Simulation summary

We ran PET-OMAD-S (machine-learned potential) on Mg2 N4 Si1 Sn1 (I-4, tetragonal) (remark: without LO-TO splitting) and found that its maximum zone-center phonon frequency (no LO-TO splitting) is 754 1/cm.
When Al1 In2 N4 Y1 (I-4, tetragonal) is calculated with PET-OMAD-S (machine-learned potential) (remark: without LO-TO splitting), the maximum zone-center phonon frequency (no LO-TO splitting) is 628 1/cm.
We ran DFT-HSE06 on awaruite (Ni3Fe) (remark: without LO-TO splitting) and found that its maximum zone-center phonon frequency (no LO-TO splitting) is 302 1/cm.
When Cd3 Hg2 Te5 (Imm2, orthorhombic) is calculated with PET-OMat-S+D3(BJ) (machine-learned potential) (remark: without LO-TO splitting), the maximum zone-center phonon frequency (no LO-TO splitting) is 150 1/cm.
When VPt (P4/mmm) is calculated with DFT-HSE06 (remark: without LO-TO splitting), the maximum zone-center phonon frequency (no LO-TO splitting) is 241 1/cm.
We ran MEAM (force field) on C1 Si3 (P-6m2, hexagonal) (+1.5% (0001) biaxial strain) (remark: without LO-TO splitting) and found that its maximum zone-center phonon frequency (no LO-TO splitting) is 828 1/cm.
In experiments on TiFeO3 (R-3), the highest zone-centre phonon is 681.7 cm⁻¹ (ilmenite, 300 K, Raman spectroscopy). When ilmenite TiFeO3 (R-3) is calculated with DFT-PBEsol (remark: without LO-TO splitting), the maximum zone-center phonon frequency (no LO-TO splitting) is 615 1/cm.
When Cd2SnO4 (Pbam) (+2.4% shear strain between [001] and [010]) is calculated with DFT-r2SCAN (remark: without LO-TO splitting), the maximum zone-center phonon frequency (no LO-TO splitting) is 612 1/cm.